{"compound": "Co", "space_group": "Fm-3m", "system": "spins ferromagnetic", "experiment": "Co (cubic close-packed (fcc), nanocrystalline, Fm-3m): ordered moment = 1.8 μB (film, 21.6 nm, for Co, 300 K, SQUID magnetometry)", "method": "SCAN", "density of states within about 0.4 eV of the Fermi energy [states/eV per atom]": 0.630, "spin polarisation near the Fermi level [%]": -58.86, "maximum atom-resolved spin moment [μ_B]": 1.917}
{"compound": "Al4YBN6", "space_group": "P3m1", "method": "HSE06", "computed minimum direct band gap [eV]": 3.080}
{"compound": "Mn2CuAgAs2", "space_group": "Pm", "system": "uniaxially strained by +1.5% along [100], zero transverse strain", "method": "LDA", "density of states within about 0.4 eV of the Fermi energy [states/eV per atom]": 0.426, "maximum atom-resolved spin moment [μ_B]": 3.814}
{"compound": "SrAs2O6", "space_group": "P-31m", "method": "PBEsol", "cell volume per atom [Å3/atom]": 12.6}
{"compound": "beta-trisilicon tetranitride", "space_group": "P6_3/m", "system": "(0001) in-plane biaxial strain of -2.4%", "experiment": "unstrained Si3N4 (hexagonal, P63/m): a = 7.608, c = 2.911 Å (298 K, hexagonal form with the shorter c axis); unstrained Si3N4 (β, P63/m): density = 3.2 g/cm³ (whisker)", "method": "PBEsol", "unit-cell edge length a [Å]": 7.444, "length of lattice vector c [Å]": 2.945, "density [g/cm^3]": 3.296, "⟨d_NN⟩ [Å]": 1.710, "shortest N–neighbor distance in the first coordination shell [Å]": 1.705, "largest N–ligand distance in the first coordination shell [Å]": 1.729}
{"compound": "Mg3PAs", "space_group": "Cmme", "method": "MACE-MPA-0 (machine-learned potential)", "E_form [eV atom⁻¹]": -0.48}
{"compound": "GaScN2", "space_group": "P3m1", "method": "GW (G₀W₀@PBE)", "computed minimum direct band gap [eV]": 2.840}
{"compound": "GaScO3", "space_group": "R32", "method": "r²SCAN", "cell volume per atom [Å3/atom]": 10.7}
{"compound": "WAs", "space_group": "I4_1md", "method": "MACE-MPA-0 (machine-learned potential)", "cell volume per atom [Å3/atom]": 16.0}
{"compound": "ZrSiN2O", "space_group": "Cc", "method": "SevenNet-0+D3(BJ) (machine-learned potential)", "bulk modulus K [GPa]": 116}
{"compound": "MgZn5O6", "space_group": "P31m", "method": "SevenNet-l3i5+D3(BJ) (machine-learned potential)", "cell volume per atom [Å3/atom]": 12.1}
{"compound": "GaP", "space_group": "R-3m", "system": "+1.5% biaxial strain in the (0001) plane", "experiment": "unstrained GaP (zincblende, F-43m): smallest direct gap = 2.78 eV (300 K)", "method": "HSE06@PBE", "computed minimum direct band gap [eV]": 1.784}
{"compound": "Sn2Mn3V3", "space_group": "Pm", "method": "AM05", "remark": "doubtful", "density of states within about 0.2 eV of the Fermi energy [states/eV per atom]": 0.842, "spin polarisation near the Fermi level [%]": 6.98, "maximum atom-resolved spin moment [μ_B]": 1.699}
{"compound": "YSeH", "space_group": "P-6m2", "system": "(0001) in-plane biaxial strain of +1%", "method": "PBE", "reciprocal of the direction-averaged inverse hole effective mass [m_e]": 0.211, "strain energy E_s [meV/atom]": 1.997, "average in-plane stress (tensile positive) [GPa]": 1.948}
{"compound": "Ti2NbHfO8", "space_group": "Pmmm", "method": "PBEsol", "density of states within about 0.4 eV of the Fermi energy [states/eV per atom]": 0.395}
{"compound": "cubic perovskite yttrium monoaluminate", "space_group": "Pm-3m", "system": "5 GPa", "method": "HSE06@PBE", "computed minimum direct band gap [eV]": 5.372}
{"compound": "moschelite (dimercury diiodide)", "space_group": "I4/mmm", "experiment": "volume = 35.39 Å³/atom (diffraction)", "method": "rev-vdW-DF2", "cell volume per atom [Å3/atom]": 35.4}
{"compound": "W2Ta", "space_group": "I4/mmm", "system": "lattice parameters set to TaNi2 values", "method": "r²SCAN", "computed band gap [eV]": 0.00}
{"compound": "AlB3N4", "space_group": "P-4m2", "system": "-1.5% biaxial strain in the (110) plane", "method": "PBE", "cell volume per atom [Å3/atom]": 6.9}
{"compound": "LiCd", "space_group": "P-6m2", "method": "PBE", "density of states within about 0.2 eV of the Fermi energy [states/eV per atom]": 0.416, "average electron speed at the Fermi level [10⁵ m/s]": 9.481}
{"compound": "TiZrSr2O6", "space_group": "Amm2", "system": "input structure: Amm2 (No. 38)", "method": "PBEsol", "average electron effective mass [m_e]": 2.31}
{"compound": "CsTe2O6", "space_group": "R-3m", "experiment": "band gap = 1.36 eV (powder, diffuse reflectance)", "method": "r2SCAN+D4", "computed band gap [eV]": 1.00}
{"compound": "Sc5InN6", "space_group": "C2/m", "system": "-0.8% biaxial strain in the (001) plane", "method": "PBE", "unit-cell edge length a [Å]": 16.55, "unit-cell edge length b [Å]": 3.198, "length of lattice vector c [Å]": 5.592, "density [g/cm^3]": 5.027, "⟨d_NN⟩ [Å]": 2.234, "shortest In–neighbor distance in the first coordination shell [Å]": 2.304}
{"compound": "Ni2SSe", "space_group": "P3m1", "method": "revTPSS", "density of states within about 0.2 eV of the Fermi energy [states/eV per atom]": 0.835, "average electron speed at the Fermi level [10⁵ m/s]": 4.030}
{"compound": "AgCu3Al", "space_group": "R3m", "method": "EAM (force field)", "minimum optical phonon frequency ω_min at the Γ point (imaginary modes negative) [cm^-1]": 49.93}
{"compound": "SnGeO4", "space_group": "Pnc2", "method": "AM05", "cell volume per atom [Å3/atom]": 10.8}
{"compound": "BiSbSTe2", "system": "2D form, in-plane strain: +1.5%, biaxial", "method": "PBEsol", "⟨d_NN⟩ [Å]": 2.962, "thickness d from the bottommost to the topmost atom [Å]": 6.789, "shortest S–neighbor distance in the first coordination shell [Å]": 2.916, "largest S–ligand distance in the first coordination shell [Å]": 2.980}
{"compound": "CsCl-type cobalt monosilicide", "method": "PBE", "maximum atom-resolved spin moment [μ_B]": 0.635}
{"compound": "Ag5Cl3I2", "space_group": "Immm", "method": "HSE06@PBE", "computed minimum direct band gap [eV]": 1.916}
{"compound": "lithium chloride", "space_group": "Fm-3m", "system": "lattice parameters set to LiBr values", "experiment": "unstrained LiCl (Fm-3m): band gap = 9.4 eV", "method": "PBE", "computed minimum direct band gap [eV]": 5.512}
{"compound": "HfVSe4", "system": "sheet, on the lattice of HfVS4", "method": "PW91", "density of states within about 0.2 eV of the Fermi energy [states/eV per atom]": 0.472, "spin polarisation near the Fermi level [%]": 48.20, "maximum atom-resolved spin moment [μ_B]": 0.969}
{"compound": "Zn3SeTe2", "space_group": "P3m1", "method": "PBE", "computed band gap [eV]": 0.79}